First-principles data

crystal & symmetry & case & functional & remark & calculated band gap [eV] & experimental value \\
\hline
Ti4ZnIn3 & P4/mmm & no spin & r2SCAN & - & 0.00 & - \\
LiCuO & I4/mmm & - & HSE06 & - & 2.29 & - \\
kieserite-type NiSeO$_{4}$·H$_{2}$O & - & - & r2SCAN+U & - & 3.84 & - \\
CsNaTe & P4/nmm & - & HSE06+D3 & - & 3.10 & - \\
SrY2S4 & Pnma & - & r2SCAN+rVV10 & - & 2.17 & band gap = 3.1 eV (orthorhombic) \\
CuBe$_{2}$GaS$_{4}$ & I-42m & - & HSE06 & - & 3.40 & - \\
Rb2AgCrCl6 & Fm-3m & - & HSE06 & - & 3.02 & - \\
LiSbF$_{6}$ & R-3 & - & HSE06 & - & 7.33 & - \\
dolomite-type SrSn(BO$_{3}$)$_{2}$ & R-3 & - & HSE06 & - & 5.77 & - \\
BaAg$_{3}$Al$_{5}$ & Cmcm & - & r2SCAN & - & 0.00 & - \\
ordered ZnSe$_{0.8}$S$_{0.2}$ & I-4 & - & HSE06 & - & 2.64 & ZnSe0.8S0.2 (P63mc): band gap = 2.84 eV (nanostructure, UV-vis absorption edge) \\
Hg$_{2}$Cd & I4/mmm & - & r2SCAN & - & 0.00 & - \\
Li$_{2}$CaSiS$_{4}$ & I-42m & - & r2SCAN & - & 3.09 & - \\
Sr2NdMn2O7 & I4/mmm & - & r2SCAN & 4f levels left out & 0.00 & - \\
In$_{3}$AsSe$_{6}$ & P-1 & - & HSE06 & - & 1.41 & - \\
LuBi$_{3}$O$_{6}$ & R-3 & - & HSE06 & - & 3.61 & - \\
Sr$_{5}$V$_{3}$O$_{12}$F & P6$_{3}$/m & - & r2SCAN & - & 4.42 & - \\
CsPd$_{2}$O$_{3}$ & R-3m & start: r²SCAN & GW (G₀W₀@r2SCAN) & - & 1.84 & - \\
Sr$_{2}$Al$_{6}$O$_{11}$ & Pnnm & - & HSE06 & - & 5.99 & - \\
GeBrF3 & Cmc21 & - & HSE06+D3 & - & 5.56 & - \\
AgTe$_{3}$ & Im-3m & - & r2SCAN+rVV10 & - & 0.00 & AgTe3 (phase not stated): band gap = 0 eV (a metal, no gap) \\
ZnSnSbP & Cc & - & HSE06 & - & 0.93 & - \\
Na2Se2O7 & P-1 & - & HSE06 & - & 5.17 & - \\
zircon-type LuVO4 & I41/amd & - & G0W0 with spin-orbit coupling & - & 5.28 & band gap = 3.76 eV (optical absorption) \\
ordered Mg$_{0.75}$Hg$_{0.25}$Se & I-42m & - & G0W0 with spin-orbit coupling & - & 3.03 & - \\
Ca$_{2}$Ni$_{3}$O$_{8}$ & C2/m & - & an optimally tuned hybrid & - & 2.14 & - \\
LiGe$_{3}$SbTe$_{5}$ & R3m & - & HSE06 & - & 1.01 & - \\
InSb$_{3}$Te$_{6}$ & P2$_{1}$/m & - & HSE06 & - & 0.34 & - \\
K2Ti2O5 & C2/m & - & HSE06 & - & 5.05 & - \\
SrAuO2 & C2/m & - & PBE0 & - & 3.78 & - \\
β-K$_{2}$Hg$_{3}$Ge$_{2}$S$_{8}$ & - & - & DD-r2SCANH with spin-orbit coupling & - & 2.88 & band gap = 2.7 eV \\
Ag$_{2}$InGaO$_{4}$ & P-3m1 & - & HSE06 & - & 1.76 & - \\